CaTa4O11 in #182 by HSE06 => computed bandgap 5.16 eV [experimental value: band gap = 4.5 eV (optical transmission)]
LiNb3O8 in #14 by r2SCAN+D3 => clamped-ion dielectric permittivity ε(∞) 5.19
LaAu2Ge2 in I4/mmm by r2SCAN+D4 => longitudinal wave velocity v_l 3.78 km/s, speed of sound (shear) 1.89 km/s, Debye temperature 229 K
α-Na2B4O7 by r2SCAN => enthalpy of formation -2.52 eV atom⁻¹ [experimental value: formation enthalpy = -777.7 kcal/mol, or -2.594 eV/atom (298 K, crystalline)]